Simulation summary

Compound	Space group	Case	Method	Remark	Result	experiment
KB6	Pm-3m	S substituting for B, 1 in 24	r²SCAN	-	substitution energy -1.3 eV	-
MgCuAgGeO4	I-4, tetragonal	-	SevenNet-0 (machine-learned potential)	-	highest zone-centre vibration of the computed cell 675.8 cm⁻¹	-
RuTlOCl4	-	Se substituting for Cl in a sheet, 1 in 16	r²SCAN	doubtful	work function 6.7 eV	-
powellite (CaMoO4)	-	Sr substitutional on Ca, doped with 10% strontium	DD-PBE0	-	calculated widest gap near the Fermi level 6.096 eV; calculated gap between filled and empty levels 6.096 eV	undoped CaMoO4 (tetragonal scheelite, I41/a): band gap 4.5 eV (single crystal, optical absorption)
MgSnIn4Se8	R3m	neutral Mg-on-In antisite (4-fold site), 28-atom cell, from the pure elements	r²SCAN	-	defect formation energy -1.7 eV	-
La2Zn2AlIn	Cm, monoclinic	-	MACE-MPA-0 (machine-learned potential)	-	bulk modulus 55 GPa	-
ScIrSn	P-62m, hexagonal	-	r²SCAN	-	volume 19 Å³/atom	-
CaAgCuSi2	I-4m2	-	LDA	doubtful: it includes the strain energy of another functional's geometry	energy of formation -0.4 eV/atom	-